Simulation summary

crystal & space group & case & functional & remark & result & experimental value \\
\hline
TaRuO$_{4}$ & Cmmm, #65 & - & HSE03 & - & net moment 0.2 μB per atom & - \\
YInAlN3 & P-3m1 & P-3m1 order with 0% unlike pairs & r2SCAN & - & energy of formation -0.9 eV per atom & - \\
Al$_{4}$Pt & I4/m, #87 & - & PBE & doubtful: it includes the strain energy of another functional's geometry & energy of formation -0.4 eV per atom & - \\
GeSb$_{2}$Se$_{4}$ & I$\bar{4}$m2, #119 & - & SevenNet-0 (machine-learned potential) & - & volume 27 Å³ per atom & - \\
ReMoWS$_{6}$ & - & 2D form & MS2 & - & density of states within about 0.2 eV of the Fermi level 0.436 states/eV per atom & - \\
AlPS$_{2}$Te$_{2}$ & C2, #5 & - & HSE06 & - & calculated smallest direct gap 1.052 eV & - \\
CdHgSe2 & R3m & - & r2SCAN & - & volume 29 Å³ per atom & - \\
In$_{2}$SeS & R3m, #160 & -0.75% isotropic strain within the (0001) plane & PET-OMAD-S+D3(BJ) (machine-learned potential) & - & volume 26 Å³ per atom & - \\
MoVN$_{2}$ & P$\bar{3}$m1, #164 & +1.2% isotropic strain within the (0001) plane & PBEsol & - & strain normal to the (0001) plane -0.552 % & - \\
Ga$_{2}$ScLaO$_{6}$ & P4/mmm, #123 & - & SevenNet-0 (machine-learned potential) & without LO-TO splitting & top optical phonon 781 cm⁻¹ & - \\
titanium(IV) oxide & P4$_{2}$/nmc, #137 & - & PBE+U & - & volume 10 Å³ per atom & TiO2 (P42/mnm): volume 10.40 Å³/atom (diffraction) \\
SnGeS$_{2}$ & Cmc2$_{1}$, #36 & - & rev-vdW-DF2 & - & volume 23 Å³ per atom & - \\